Nb5GaSn2 (I4/mcm): calculated and measured properties

Band gap: experiment: 0 eV (a metal, no gap) | calculated: PBE 0.00 eV; r2SCAN 0.00 eV; r²SCAN+rVV10 0.00 eV
Volume: experiment: 18.13 Å³/atom (diffraction) | calculated: r²SCAN+rVV10 18.2 Å³/atom; r2SCAN 18.35 Å³/atom; PBE 18.56 Å³/atom